Relaxed structures from a DFT study of Ir on Al's site in MgAl2O4 (Fd-3m)

They can include metastable forms and reference structures, such as a clean host or a free molecule. Learned potentials proposed many of the starting structures, and made any amorphous part.

A periodic cell (Al23IrMg12O48, charge +1, net moment 1 μB), relaxed in HSE06:
84
Lattice="-8.0847 -4.0424 4.0424 -4.0424 4.0424 8.0847 -4.0424 8.0847 -4.0424" pbc="T T T"
Al -4.021 6.128 -1.975
O -5.932 6.178 -1.916
O -9.975 3.955 -0.111
O -4.153 6.182 -0.092
O -5.96 7.97 -0.107
Al -2.024 2.022 0.003
Al -8.063 4.042 -0.02
Al -6.062 6.064 0
O -3.928 1.912 0.109
O -6.163 4.158 0.106
O -7.97 5.945 0.092
Mg -7.058 1.012 1.01
Mg -11.134 5.053 0.991
Mg -7.053 9.122 0.991
O -3.928 0.108 1.908
O -10.195 1.916 1.929
O -2.134 1.912 1.911
O -7.972 4.13 1.892
O -6.191 5.95 1.915
Al -2.025 0.008 2.02
Al -4.04 2.021 2.021
Al -6.056 4.035 2.022
Al -8.102 5.998 1.975
O -8.183 -0.101 2.134
Al -10.052 0.024 2.073
O -5.947 2.131 2.131
O -4.153 3.934 2.134
O -12.236 3.955 2.15
O -10.012 6.17 2.112
O -8.2 7.929 2.074
Mg -5.051 -1.012 3.018
Mg -5.031 7.048 3.012
Mg -9.074 3.032 3.051
O -8.204 -1.906 3.92
O -9.991 -0.101 3.942
O -4.153 2.131 3.933
O -5.952 3.927 3.936
O -8.238 6.068 3.887
O -10.051 7.929 3.925
Al -8.083 0 4.042
Al -6.056 2.021 4.039
Al -4.04 4.042 4.042
Al -10.15 5.998 4.023
Ir -8.082 8.086 4.042
O -6.174 0.101 4.142
Al -12.144 4.042 4.062
O -7.961 1.906 4.164
O -10.232 4.13 4.153
O -12.033 5.945 4.154
O -6.115 8.24 4.159
O -7.928 10.103 4.197
Mg -11.115 1.012 5.067
Mg -7.058 5.037 5.067
Mg -11.134 9.122 5.072
O -10.209 5.95 5.934
Al -6.114 -0.024 6.011
O -7.982 0.101 5.951
O -6.16 1.877 5.965
O -12.018 4.158 5.962
O -3.934 4.158 5.954
O -7.965 8.24 6.01
Al -8.086 2.021 6.068
Al -10.103 4.035 6.069
Al -12.125 6.064 6.063
O -9.993 2.131 6.178
O -8.189 3.927 6.173
O -14.041 6.178 6.192
O -5.963 6.208 6.162
O -12.232 7.969 6.165
Mg -9.107 -1.012 7.074
Mg -5.065 3.048 7.06
Mg -9.113 7.048 7.094
O -8.192 2.131 7.972
O -9.99 3.934 7.972
O -12.217 6.182 7.972
Al -10.104 2.021 8.085
Al -8.083 4.042 8.085
Al -14.1 6.128 8.104
O -10.217 0.108 8.197
O -12.016 1.912 8.197
O -6.171 4.158 8.191
O -10.214 1.912 9.991
Al -10.105 0.008 10.1
Al -12.122 2.022 10.101

A periodic cell (Al23IrMg12O48), relaxed in HSE06 with forces of up to 0.33 eV/Å left:
84
Lattice="-8.0847 -4.0424 4.0424 -4.0424 4.0424 8.0847 -4.0424 8.0847 -4.0424" pbc="T T T"
Al -4.012 6.105 -1.978
O -5.937 6.173 -1.913
O -9.968 3.95 -0.12
O -4.157 6.192 -0.08
O -5.967 7.971 -0.106
Al -2.02 2.021 0
Al -8.061 4.042 -0.021
Al -6.062 6.064 0
O -3.929 1.91 0.109
O -6.155 4.157 0.105
O -7.966 5.935 0.08
Mg -7.068 1.013 1.013
Mg -11.138 5.024 0.987
Mg -7.072 9.102 1.013
O -3.932 0.108 1.909
O -10.18 1.949 1.945
O -2.134 1.909 1.91
O -7.963 4.135 1.885
O -6.186 5.954 1.913
Al -2.023 0 2.024
Al -4.04 2.021 2.021
Al -6.058 4.043 2.018
Al -8.111 6.023 1.978
O -8.25 7.915 2.007
O -8.173 -0.108 2.147
Al -10.065 0.032 2.06
O -5.946 2.134 2.132
O -4.149 3.934 2.133
O -10.028 6.136 2.096
O -12.245 3.95 2.157
Mg -5.054 -1.013 3.028
Mg -5.054 7.068 3.032
Mg -9.07 3.061 3.055
O -8.201 -1.92 3.924
O -4.152 2.133 3.932
O -5.951 3.933 3.933
O -8.251 6.049 3.874
O -10.117 7.915 3.875
O -9.978 -0.108 3.952
Al -8.083 0 4.042
Al -6.06 2.021 4.043
Al -4.04 4.043 4.042
Al -10.147 6.023 4.014
Ir -8.083 8.086 4.034
O -6.188 0.108 4.133
Al -12.146 4.042 4.064
O -7.965 1.919 4.16
O -10.239 4.135 4.162
O -12.045 5.936 4.159
O -6.049 8.255 4.211
O -7.914 10.12 4.211
Mg -11.112 1.013 5.057
Mg -7.067 5.054 5.058
Mg -11.112 9.102 5.053
O -7.991 0.108 5.937
O -10.212 5.955 5.938
Al -6.099 -0.032 6.025
O -6.169 1.894 5.956
O -12.02 4.157 5.97
O -3.932 4.152 5.953
Al -8.082 2.021 6.065
Al -10.107 4.043 6.067
Al -12.125 6.064 6.063
O -7.914 8.255 6.076
O -9.993 2.134 6.179
O -8.191 3.933 6.174
O -14.038 6.173 6.188
O -5.954 6.19 6.17
O -12.231 7.97 6.157
Mg -9.097 -1.013 7.071
Mg -5.056 3.03 7.069
Mg -9.093 7.068 7.071
O -8.192 2.133 7.973
O -9.992 3.934 7.976
O -12.205 6.191 7.968
Al -10.104 2.021 8.085
Al -8.082 4.043 8.085
Al -14.103 6.104 8.112
O -10.216 0.108 8.193
O -12.016 1.91 8.196
O -6.172 4.152 8.193
O -10.215 1.909 9.99
Al -10.101 0 10.102
Al -12.126 2.021 10.105

A periodic cell (Al23IrMg12O48, charge -1, net moment 1 μB), relaxed in HSE06:
84
Lattice="-8.0847 -4.0424 4.0424 -4.0424 4.0424 8.0847 -4.0424 8.0847 -4.0424" pbc="T T T"
Al -4.006 6.157 -1.992
O -5.948 6.198 -1.923
O -9.909 4.008 -0.156
Al -8.037 4.048 -0.058
O -4.186 6.205 -0.074
O -6.007 7.978 -0.084
Al -2.034 2.033 -0.014
Al -6.069 6.069 -0.005
O -3.943 1.92 0.098
O -6.132 4.159 0.076
O -7.952 5.932 0.064
Mg -11.178 4.955 0.95
Mg -7.087 1.03 1.002
Mg -7.105 9.095 1.054
O -7.94 4.088 1.816
O -3.945 0.117 1.906
O -2.153 1.922 1.904
O -6.19 5.939 1.913
Al -2.036 0.012 2.034
O -10.149 1.989 1.979
Al -4.048 2.026 2.016
Al -6.06 4.04 1.999
Al -8.134 5.981 1.983
O -8.277 7.859 1.978
O -8.177 -0.1 2.146
Al -10.077 0.075 2.051
O -5.944 2.13 2.128
O -4.151 3.935 2.126
O -10.075 6.103 2.053
O -12.284 4.008 2.219
Mg -5.055 -1.021 3.034
Mg -9.047 3.135 3.08
Mg -5.106 7.084 3.051
O -8.329 5.753 3.798
O -8.215 -1.922 3.912
O -4.154 2.131 3.934
O -5.947 3.924 3.929
O -10.149 7.86 3.851
O -9.982 -0.1 3.951
Al -8.091 0.004 4.037
Al -6.063 2.019 4.045
Al -4.047 4.047 4.036
Al -10.145 5.981 3.994
Ir -8.092 8.092 4.037
O -6.2 0.109 4.122
Al -12.186 4.047 4.091
O -7.967 1.931 4.161
O -10.312 4.088 4.188
O -12.063 5.932 4.176
O -6.034 8.32 4.221
O -7.85 10.436 4.278
Mg -11.126 1.029 5.041
Mg -7.082 5.051 5.045
Mg -11.074 9.095 5.023
O -8.006 0.109 5.927
O -3.94 4.17 5.936
O -10.215 5.939 5.938
Al -6.106 -0.066 6.022
O -6.167 1.888 5.96
O -12.052 4.159 5.995
Al -8.082 2.019 6.065
Al -10.128 4.04 6.068
Al -12.132 6.069 6.059
O -12.212 7.977 6.121
O -7.907 8.32 6.094
O -10 2.13 6.184
O -8.199 3.924 6.181
O -14.051 6.198 6.179
O -5.973 6.207 6.155
Mg -9.076 7.084 7.022
Mg -9.094 -1.021 7.072
Mg -5.057 3.043 7.071
O -12.202 6.205 7.942
O -8.194 2.131 7.974
O -10.002 3.935 7.977
Al -10.112 2.026 8.079
Al -8.092 4.047 8.081
Al -14.12 6.157 8.122
O -10.221 0.116 8.182
O -12.03 1.921 8.185
O -6.192 4.17 8.188
O -10.223 1.922 9.975
Al -10.094 0.012 10.091
Al -12.141 2.033 10.094

A periodic cell (Al23IrMg12O48, charge -2), relaxed in HSE06:
84
Lattice="-8.0847 -4.0424 4.0424 -4.0424 4.0424 8.0847 -4.0424 8.0847 -4.0424" pbc="T T T"
Al -3.989 6.219 -1.993
O -5.942 6.225 -1.931
O -9.813 4.077 -0.21
Al -7.985 4.051 -0.106
O -4.209 6.209 -0.059
Al -2.037 2.029 -0.025
O -6.085 4.162 0.04
Al -6.067 6.072 -0.001
O -6.051 7.978 -0.04
O -3.947 1.923 0.087
O -7.922 5.931 0.052
Mg -11.229 4.813 0.898
Mg -7.095 1.043 1
Mg -7.14 9.088 1.117
O -7.891 4.029 1.732
O -3.953 0.117 1.907
O -2.169 1.931 1.902
O -6.193 5.917 1.926
Al -10.078 0.124 2.05
O -10.108 2.039 2.019
Al -4.049 2.024 2.015
Al -6.047 4.029 1.982
Al -8.15 5.924 1.986
O -10.113 6.046 2.015
O -8.299 7.796 1.979
Al -10.155 7.965 1.972
O -8.179 -0.099 2.142
Al -2.049 0.025 2.055
O -5.931 2.118 2.127
O -4.144 3.931 2.125
O -12.337 4.078 2.314
Mg -5.053 -1.039 3.043
Mg -9 3.267 3.128
Mg -5.163 7.096 3.087
O -8.414 5.39 3.714
O -10.148 7.796 3.829
O -8.223 -1.931 3.905
O -9.986 -0.098 3.949
O -4.151 2.122 3.943
O -5.939 3.916 3.928
Al -8.095 0.002 4.033
Al -4.049 4.043 4.04
Al -10.142 5.924 3.977
Ir -8.102 8.115 4.025
O -6.205 0.102 4.117
Al -6.062 2.016 4.052
Al -12.234 4.05 4.142
O -7.964 1.936 4.164
O -10.397 4.029 4.237
O -12.075 5.931 4.205
O -6.045 8.389 4.233
O -7.746 10.843 4.382
Mg -11.128 1.042 5.033
Mg -7.101 5.065 5.026
Mg -11.011 9.087 4.988
O -8.011 0.102 5.923
O -3.944 4.169 5.929
O -10.202 5.917 5.935
O -6.165 1.871 5.963
O -12.087 4.162 6.042
Al -8.076 2.016 6.066
Al -10.145 4.029 6.081
Al -12.129 6.072 6.06
O -5.984 6.221 6.143
O -12.168 7.978 6.077
O -7.895 8.388 6.081
O -10.001 2.118 6.197
O -8.199 3.917 6.188
O -14.058 6.226 6.186
Mg -9.04 7.096 6.965
Mg -9.085 -1.04 7.074
Mg -5.026 2.992 7.102
O -12.187 6.21 7.918
O -8.185 2.122 7.977
O -10.003 3.931 7.984
Al -10.113 2.024 8.079
Al -8.088 4.043 8.078
Al -14.121 6.219 8.14
O -10.22 0.117 8.175
O -12.041 1.923 8.181
O -6.2 4.169 8.185
O -10.226 1.932 9.96
Al -10.073 0.026 10.079
Al -12.152 2.028 10.091

A periodic cell (Al23IrMg12O48, charge +4), relaxed in HSE06 with forces of up to 0.22 eV/Å left:
84
Lattice="-8.0847 -4.0424 4.0424 -4.0424 4.0424 8.0847 -4.0424 8.0847 -4.0424" pbc="T T T"
O -5.903 6.166 -1.917
Al -4.045 6.173 -1.922
O -9.989 3.956 -0.081
O -4.138 6.172 -0.087
O -5.939 7.963 -0.113
Al -2.02 2.024 0.031
Al -8.061 4.047 -0.013
Al -6.058 6.068 0.007
O -3.912 1.916 0.117
O -6.176 4.175 0.123
O -7.978 5.965 0.099
Mg -7.003 9.174 0.929
Mg -7.032 1.003 1.015
Mg -11.121 5.102 1.004
O -3.912 0.108 1.908
O -10.261 1.84 1.868
O -2.128 1.918 1.922
O -7.993 4.139 1.915
Al -8.072 5.965 1.936
O -6.212 5.972 1.93
Al -2.025 0.033 2.014
Al -4.037 2.026 2.027
Al -6.049 4.022 2.04
O -8.178 -0.086 2.128
Al -9.992 -0.011 2.134
O -5.946 2.135 2.13
O -4.163 3.945 2.145
O -12.207 3.957 2.138
O -9.941 6.255 2.187
O -8.132 7.998 2.178
Mg -5.047 -0.993 3
Mg -9.079 2.993 3.048
Mg -4.962 7.007 2.972
O -8.2 -1.882 3.927
O -9.999 -0.086 3.948
O -4.16 2.136 3.934
O -5.956 3.927 3.942
Al -8.079 0.005 4.047
Al -6.053 2.029 4.022
Al -4.036 4.048 4.047
O -8.175 6.183 3.952
O -9.954 7.998 3.998
Ir -8.082 8.086 4.05
O -6.16 0.096 4.147
Al -12.14 4.048 4.066
O -10.213 4.139 4.133
O -12.029 5.965 4.148
Al -10.193 5.966 4.056
O -6.208 8.185 4.101
O -7.981 9.994 4.141
O -7.958 1.892 4.169
Mg -11.112 1.002 5.096
Mg -7.013 5.001 5.113
Mg -11.199 9.175 5.126
O -10.2 5.97 5.915
O -8.03 8.18 5.92
Al -6.167 0.021 5.961
O -7.981 0.096 5.967
O -6.152 1.862 5.975
O -12.004 4.174 5.95
O -3.931 4.167 5.967
Al -8.105 2.029 6.073
Al -10.088 4.02 6.078
Al -12.124 6.069 6.069
O -9.996 2.135 6.181
O -8.186 3.928 6.171
O -14.046 6.166 6.222
O -5.964 6.233 6.163
O -12.24 7.962 6.187
Mg -5.103 3.093 7.025
Mg -9.128 -0.992 7.08
Mg -9.158 7.004 7.168
O -8.191 2.136 7.965
O -9.982 3.944 7.965
O -12.215 6.172 7.989
Al -10.101 2.026 8.091
Al -8.08 4.047 8.091
Al -14.052 6.171 8.083
O -10.219 0.108 8.216
O -12.008 1.917 8.213
O -6.16 4.167 8.196
O -10.204 1.917 10
Al -10.113 0.031 10.102
Al -12.096 2.024 10.106

A periodic cell (Al23IrMg12O48, charge +4, net moment 4 μB), relaxed in HSE06 with forces of up to 0.25 eV/Å left:
84
Lattice="-8.0847 -4.0424 4.0424 -4.0424 4.0424 8.0847 -4.0424 8.0847 -4.0424" pbc="T T T"
Al -6.053 8.1 -2.014
O -5.907 6.171 -1.923
Al -4.036 6.151 -1.934
O -9.992 3.949 -0.092
O -4.144 6.169 -0.092
O -5.946 7.961 -0.115
Al -2.02 2.028 0.017
Al -8.065 4.042 -0.018
Al -6.061 6.064 0
O -3.927 1.907 0.104
O -6.177 4.166 0.115
O -7.979 5.958 0.092
Mg -7.049 1.003 1.008
Mg -11.113 5.087 1.012
Mg -7.007 9.15 0.951
O -3.915 0.115 1.903
O -10.25 1.868 1.874
O -2.131 1.915 1.918
O -7.991 4.136 1.909
Al -8.087 5.977 1.934
O -6.215 5.957 1.923
Al -4.04 2.021 2.021
Al -6.07 4.027 2.013
O -8.188 -0.104 2.125
Al -10.029 -0.002 2.096
O -5.95 2.128 2.124
O -12.217 3.949 2.133
O -4.166 3.927 2.139
O -8.17 7.999 2.135
O -9.957 6.216 2.167
Mg -5.048 -1.003 3.009
Mg -9.095 2.998 3.03
Mg -4.992 7.02 2.967
O -8.196 -1.894 3.929
O -10 -0.104 3.937
O -4.154 2.136 3.937
O -5.954 3.912 3.93
O -8.176 6.178 3.949
Al -8.083 0 4.042
Al -6.061 2.014 4.025
Al -4.037 4.043 4.039
Al -10.191 5.977 4.038
O -9.99 7.999 3.955
Ir -8.085 8.082 4.041
O -6.165 0.104 4.148
Al -12.143 4.042 4.06
O -10.216 4.137 4.134
O -12.033 5.958 4.146
O -6.177 8.171 4.13
O -7.989 9.99 4.136
O -7.969 1.895 4.155
Mg -11.117 1.003 5.076
Mg -7.028 5.004 5.097
Mg -11.174 9.15 5.117
O -12.01 4.166 5.948
O -10.202 5.956 5.91
O -7.995 8.171 5.948
Al -6.136 0.002 5.989
O -7.977 0.104 5.959
O -6.16 1.877 5.965
O -3.928 4.173 5.956
Al -8.099 2.014 6.064
Al -10.112 4.027 6.055
Al -12.125 6.064 6.063
Al -14.139 8.1 6.071
O -10.001 2.127 6.175
O -8.195 3.912 6.17
O -14.048 6.17 6.217
O -5.963 6.207 6.162
O -12.24 7.961 6.179
Mg -5.095 3.08 7.03
Mg -9.116 -1.003 7.077
Mg -9.158 7.02 7.132
O -8.187 2.136 7.971
O -9.985 3.927 7.959
O -12.216 6.169 7.981
Al -10.104 2.021 8.085
Al -8.086 4.043 8.088
Al -14.058 6.151 8.089
O -10.222 0.115 8.21
O -12.021 1.907 8.198
O -6.168 4.173 8.196
O -10.207 1.915 9.994
Al -12.108 2.028 10.105

A periodic cell (Al23IrMg12O48, charge +3, net moment 1 μB), relaxed in DD-RSH-CAM with forces of up to 0.25 eV/Å left:
84
Lattice="-8.0847 -4.0424 4.0424 -4.0424 4.0424 8.0847 -4.0424 8.0847 -4.0424" pbc="T T T"
O -5.907 6.172 -1.912
Al -4.04 6.153 -1.931
O -9.987 3.942 -0.095
O -4.145 6.173 -0.095
O -5.941 7.96 -0.118
Al -2.021 2.018 0.019
Al -8.064 4.042 -0.02
Al -6.061 6.063 0
O -3.919 1.908 0.116
O -6.182 4.167 0.117
O -7.978 5.954 0.094
Mg -7.015 9.157 0.947
Mg -7.045 0.998 1.015
Mg -11.121 5.087 1.004
O -3.915 0.107 1.902
O -10.255 1.863 1.868
O -2.134 1.908 1.912
O -7.989 4.145 1.903
Al -8.083 5.974 1.93
O -6.217 5.956 1.912
Al -2.027 0.02 2.012
Al -4.04 2.021 2.021
Al -6.054 4.023 2.029
O -8.196 -0.099 2.13
Al -10.023 -0.011 2.111
O -5.946 2.135 2.13
O -12.219 3.94 2.139
O -4.166 3.936 2.14
O -9.952 6.222 2.174
O -8.174 7.998 2.154
Mg -5.057 -0.998 3
Mg -9.086 2.998 3.038
Mg -4.987 7.01 2.972
O -8.202 -1.89 3.923
O -9.994 -0.1 3.936
O -4.161 2.135 3.926
O -5.953 3.923 3.931
Al -8.083 0 4.042
Al -6.06 2.025 4.023
Al -4.038 4.042 4.04
Al -10.189 5.972 4.043
O -8.18 6.197 3.951
O -9.955 8.004 3.964
Ir -8.086 8.086 4.042
O -6.171 0.099 4.149
Al -12.144 4.043 4.062
O -10.22 4.143 4.137
O -12.026 5.955 4.147
O -6.212 8.165 4.12
O -7.984 9.972 4.133
O -7.964 1.89 4.162
Mg -11.109 0.998 5.084
Mg -7.019 5.004 5.106
Mg -11.177 9.159 5.112
O -12.008 4.167 5.945
O -10.212 5.955 5.91
O -7.99 8.171 5.93
Al -6.142 0.012 5.975
O -7.97 0.099 5.954
O -6.169 1.873 5.953
O -3.93 4.162 5.954
Al -8.099 2.024 6.066
Al -10.095 4.023 6.073
Al -12.125 6.064 6.063
O -9.994 2.135 6.18
O -8.192 3.923 6.172
O -14.038 6.172 6.216
O -5.953 6.212 6.173
O -12.242 7.961 6.182
Mg -5.104 3.08 7.021
Mg -9.12 -0.998 7.069
Mg -9.15 7.012 7.137
O -8.198 2.135 7.965
O -9.984 3.936 7.96
O -12.225 6.172 7.98
Al -10.104 2.021 8.084
Al -8.085 4.042 8.087
Al -14.062 6.156 8.083
O -10.223 0.107 8.209
O -12.01 1.908 8.205
O -6.17 4.162 8.195
O -10.214 1.908 9.989
Al -10.113 0.02 10.096
Al -12.108 2.019 10.103

A periodic cell (Al23IrMg12O48, charge +2, net moment 2 μB), relaxed in DD-RSH-CAM with forces of up to 0.27 eV/Å left:
84
Lattice="-8.0847 -4.0424 4.0424 -4.0424 4.0424 8.0847 -4.0424 8.0847 -4.0424" pbc="T T T"
Al -4.028 6.12 -1.928
O -5.913 6.163 -1.913
O -9.987 3.926 -0.103
O -4.148 6.178 -0.084
O -5.947 7.959 -0.118
Al -2.017 2.019 0.011
Al -8.065 4.043 -0.018
Al -6.062 6.064 0
O -3.92 1.906 0.116
O -6.177 4.168 0.118
O -7.975 5.949 0.084
Mg -7.047 1.001 1.02
Mg -11.122 5.064 1.003
Mg -7.04 9.13 0.965
O -3.92 0.108 1.903
O -10.235 1.907 1.89
O -2.135 1.902 1.908
O -7.98 4.158 1.903
Al -8.095 6.007 1.928
O -6.21 5.964 1.912
Al -2.026 0.006 2.015
Al -4.04 2.021 2.021
Al -6.055 4.036 2.027
O -8.189 -0.104 2.139
Al -10.04 0.001 2.085
O -5.946 2.14 2.134
O -12.228 3.927 2.138
O -4.161 3.935 2.139
O -8.223 7.97 2.098
O -9.973 6.179 2.152
Mg -5.061 -1.001 3.005
Mg -9.086 3.022 3.038
Mg -5.007 7.041 3.001
O -8.198 -1.902 3.927
O -9.986 -0.103 3.935
O -4.16 2.136 3.927
O -5.951 3.928 3.929
O -8.182 6.196 3.943
O -10.021 7.971 3.903
Al -8.083 0 4.042
Al -6.064 2.024 4.031
Al -4.038 4.043 4.039
Al -10.197 6.007 4.03
Ir -8.078 8.083 4.043
O -6.179 0.103 4.148
Al -12.143 4.043 4.06
O -10.221 4.158 4.145
O -12.04 5.949 4.149
O -7.984 9.974 4.141
O -7.967 1.902 4.157
O -6.142 8.199 4.18
Mg -11.104 1.001 5.079
Mg -7.023 5.011 5.102
Mg -11.158 9.129 5.083
O -7.977 0.104 5.945
O -6.177 1.887 5.948
O -12.007 4.167 5.949
O -10.212 5.964 5.915
Al -6.127 -0.002 5.998
O -3.927 4.156 5.953
O -7.945 8.2 5.988
Al -8.094 2.024 6.061
Al -10.098 4.037 6.07
Al -12.125 6.063 6.063
O -9.991 2.141 6.179
O -8.196 3.928 6.174
O -14.038 6.163 6.212
O -5.946 6.197 6.179
O -12.243 7.96 6.178
Mg -5.1 3.075 7.024
Mg -9.119 -1.001 7.064
Mg -9.126 7.039 7.12
O -8.198 2.135 7.964
O -9.986 3.935 7.964
O -12.21 6.178 7.977
Al -10.104 2.021 8.085
Al -8.086 4.042 8.087
Al -14.053 6.12 8.097
O -10.222 0.108 8.205
O -12.009 1.907 8.205
O -6.172 4.156 8.198
O -10.217 1.902 9.99
Al -10.11 0.006 10.099
Al -12.114 2.019 10.108

A periodic cell (Al23IrMg12O48, charge +1, net moment 1 μB), relaxed in DD-RSH-CAM:
84
Lattice="-8.0847 -4.0424 4.0424 -4.0424 4.0424 8.0847 -4.0424 8.0847 -4.0424" pbc="T T T"
Al -4.022 6.127 -1.977
O -5.93 6.181 -1.911
O -9.974 3.948 -0.114
O -4.156 6.185 -0.099
O -5.955 7.966 -0.111
Al -2.024 2.021 0.003
Al -8.065 4.042 -0.018
Al -6.062 6.064 0
O -3.925 1.908 0.113
O -6.168 4.161 0.111
O -7.967 5.942 0.098
Mg -7.059 1.012 1.011
Mg -11.132 5.054 0.993
Mg -7.052 9.121 0.988
O -3.925 0.112 1.905
O -10.2 1.911 1.925
O -2.137 1.908 1.907
O -7.969 4.137 1.891
O -6.193 5.946 1.911
Al -2.025 0.008 2.02
Al -4.04 2.021 2.021
Al -6.055 4.035 2.022
Al -8.101 6 1.976
O -8.188 -0.105 2.138
Al -10.051 0.024 2.074
O -5.943 2.134 2.135
O -4.156 3.931 2.137
O -10.008 6.174 2.117
O -8.202 7.931 2.086
O -12.239 3.948 2.151
Mg -5.051 -1.012 3.019
Mg -9.075 3.031 3.05
Mg -5.029 7.049 3.011
O -8.207 -1.903 3.917
O -9.987 -0.105 3.936
O -4.156 2.134 3.929
O -5.947 3.923 3.932
O -8.238 6.078 3.887
O -10.039 7.931 3.923
Al -8.083 0 4.042
Al -6.057 2.021 4.039
Al -4.039 4.042 4.041
Al -10.148 6 4.024
Ir -8.082 8.086 4.042
O -6.178 0.105 4.148
Al -12.143 4.042 4.06
O -7.958 1.903 4.167
O -10.234 4.137 4.156
O -12.027 5.942 4.157
O -6.126 8.238 4.161
O -7.927 10.092 4.198
Mg -11.114 1.012 5.066
Mg -7.058 5.034 5.067
Mg -11.137 9.121 5.073
O -7.977 0.105 5.946
O -3.93 4.161 5.949
O -10.214 5.946 5.932
Al -6.114 -0.023 6.011
O -6.165 1.876 5.96
O -12.014 4.161 5.956
O -7.963 8.238 5.999
Al -8.086 2.021 6.068
Al -10.103 4.035 6.07
Al -12.125 6.064 6.063
O -9.99 2.134 6.182
O -8.193 3.923 6.178
O -14.036 6.181 6.195
O -5.958 6.209 6.166
O -12.236 7.966 6.17
Mg -9.106 -1.012 7.074
Mg -5.065 3.052 7.06
Mg -9.114 7.049 7.096
O -8.196 2.134 7.969
O -9.987 3.931 7.969
O -12.223 6.185 7.969
Al -10.104 2.021 8.085
Al -8.084 4.042 8.086
Al -14.102 6.127 8.103
O -10.22 0.112 8.2
O -12.012 1.908 8.2
O -6.176 4.162 8.195
O -10.218 1.908 9.987
Al -10.105 0.008 10.099
Al -12.122 2.021 10.101

A periodic cell (Al23IrMg12O48), relaxed in DD-RSH-CAM with forces of up to 0.39 eV/Å left:
84
Lattice="-8.0847 -4.0424 4.0424 -4.0424 4.0424 8.0847 -4.0424 8.0847 -4.0424" pbc="T T T"
Al -4.013 6.104 -1.98
O -5.935 6.176 -1.91
O -9.967 3.944 -0.123
O -4.16 6.195 -0.086
O -5.962 7.966 -0.111
Al -2.02 2.021 0
Al -8.063 4.042 -0.019
Al -6.062 6.064 0
O -3.925 1.907 0.113
O -6.161 4.161 0.11
O -7.963 5.932 0.086
Mg -7.068 1.013 1.013
Mg -11.136 5.026 0.989
Mg -7.073 9.1 1.009
O -3.928 0.111 1.906
O -10.184 1.944 1.94
O -2.138 1.905 1.907
O -7.96 4.141 1.884
O -6.188 5.951 1.91
Al -2.023 -0.001 2.023
Al -4.04 2.021 2.021
Al -6.058 4.043 2.019
Al -8.11 6.024 1.98
O -8.252 7.913 2.014
Al -10.066 0.031 2.059
O -5.942 2.137 2.135
O -4.153 3.931 2.136
O -10.024 6.14 2.101
O -8.178 -0.111 2.151
O -12.248 3.945 2.158
Mg -5.054 -1.013 3.029
Mg -5.05 7.07 3.033
Mg -9.071 3.059 3.053
O -8.204 -1.917 3.921
O -9.974 -0.111 3.947
O -4.155 2.136 3.928
O -5.946 3.929 3.93
O -8.252 6.057 3.873
O -10.109 7.913 3.873
Al -8.083 0 4.042
Al -6.061 2.021 4.042
Al -4.04 4.043 4.042
Al -10.145 6.024 4.015
Ir -8.082 8.087 4.033
O -6.192 0.111 4.138
Al -12.144 4.042 4.062
O -7.961 1.917 4.164
O -10.241 4.14 4.165
O -12.039 5.932 4.162
O -6.057 8.256 4.213
O -7.913 10.112 4.213
Mg -11.112 1.014 5.057
Mg -7.068 5.05 5.057
Mg -11.116 9.1 5.052
O -7.986 0.111 5.933
O -3.928 4.156 5.949
O -10.215 5.952 5.937
Al -6.098 -0.031 6.026
O -6.172 1.892 5.953
O -12.015 4.161 5.964
Al -8.082 2.021 6.064
Al -10.106 4.043 6.067
Al -12.125 6.064 6.063
O -7.912 8.257 6.068
O -9.99 2.137 6.183
O -8.195 3.929 6.178
O -14.035 6.176 6.189
O -5.951 6.192 6.174
O -12.236 7.966 6.163
Mg -9.096 -1.013 7.072
Mg -5.055 3.033 7.07
Mg -9.092 7.07 7.075
O -8.197 2.136 7.969
O -9.988 3.931 7.972
O -12.211 6.195 7.965
Al -10.104 2.021 8.085
Al -8.082 4.043 8.085
Al -14.105 6.103 8.111
O -10.219 0.112 8.197
O -12.011 1.907 8.2
O -6.176 4.156 8.197
O -10.218 1.905 9.987
Al -10.102 -0.001 10.102
Al -12.125 2.021 10.105
